Computed values

GeSe, 2D form, -1.5% biaxial strain in its plane
functional: PBE
theoretical lowest direct bandgap: 1.124 eV

ScGe2SbS5, 2D form, -2% uniaxial strain along a shortest lattice vector
functional: r2SCAN
theoretical lowest direct bandgap: 1.027 eV

SnTiPb2O6 (P4/mmm, no. 123)
functional: PBE
theoretical lowest direct bandgap: 1.853 eV

Ti2CaBaO6 (P4/mmm, no. 123)
functional: r2SCAN
theoretical lowest direct bandgap: 2.513 eV

ordered In0.75Al0.25N (P3m1, no. 156)
functional: PBEsol0
theoretical lowest direct bandgap: 1.928 eV

LaBa2SbO6 (R-3, no. 148), +2% biaxial strain in the (0001) plane
functional: PBE
theoretical lowest direct bandgap: 3.658 eV

AlGa2As3 (I-4m2, no. 119)
functional: HSE06@PBE
theoretical lowest direct bandgap: 1.626 eV

2H-SnS2 (P-3m1, no. 164)
functional: PBE+D3(BJ)
theoretical lowest direct bandgap: 1.625 eV
measured: smallest direct gap 2.88 eV (CdI2 type, single crystal, forbidden direct transitions, optical absorption)

MgGeO3 ilmenite
functional: PBEsol0
theoretical lowest direct bandgap: 6.586 eV
measured: MgGeO3 (Pbca): optical gap 5.68 eV (polycrystal, 295 K, diffuse reflectance)

AlGa2Sb3 (P63mc, no. 186)
functional: HSE06@PBE
theoretical lowest direct bandgap: 0.878 eV

PtTe2, sheet
functional: revPBE
theoretical lowest direct bandgap: 1.089 eV

GaInSc2O6 (R3, no. 146), +2.4% uniaxial strain along [11-20]
functional: LDA
theoretical lowest direct bandgap: 3.158 eV

Mg3Cd4SeTe6 (Cm)
functional: PBE
theoretical lowest direct bandgap: 1.288 eV

ordered Si0.5Ge0.5 (P3m1, no. 156)
functional: PBEsol
theoretical lowest direct bandgap: 0.639 eV

ordered In0.5Al0.5N (R3m, no. 160), at 6 GPa
functional: GW (G0W0@PBEsol)
theoretical lowest direct bandgap: 1.942 eV
measured: In0.5Al0.5N (alloy, wurtzite, P63mc): optical gap 2.56 eV (film, sputtered on sapphire, degenerate n-type 10^20-10^21 cm-3, Burstein-Moss shifted)

AlInScN3 (Imm2, no. 44)
functional: HSE06
theoretical lowest direct bandgap: 3.356 eV

ordered Hg0.5Zn0.5O (P3m1, no. 156)
functional: HSE06+D3(BJ)
theoretical lowest direct bandgap: 0.393 eV

ZnTe
functional: GW (G0W0@PBE)
theoretical lowest direct bandgap: 1.905 eV
measured: band gap 2.3 eV (300 K)

FeSi-type RuSi (P213)
functional: GW (G0W0@PBEsol)
remark: doubtful: the step to a band edge, which was taken from another method's bands, may not hold here
theoretical lowest direct bandgap: 0.530 eV
measured: band gap 0.26 eV (electrical transport)

Zn3CdS3Se (R3m, no. 160)
functional: PBEsol
theoretical lowest direct bandgap: 1.428 eV

Mg2SnGeO6 (R3)
functional: LDA
theoretical lowest direct bandgap: 3.514 eV

wurtzite GaAs (P63mc), -3% biaxial strain in the (0001) plane
functional: HSE06
theoretical lowest direct bandgap: 1.176 eV
measured: unstrained GaAs (F-43m): band gap 1.43 eV (bulk)

PtZrSi (F-43m, no. 216), on the lattice of TiPtSi
functional: rVV10
theoretical lowest direct bandgap: 1.969 eV

SiZrO4 (I-4m2, no. 119), -2.4% biaxial strain in the (001) plane
functional: PBE0@PBE
theoretical lowest direct bandgap: 5.820 eV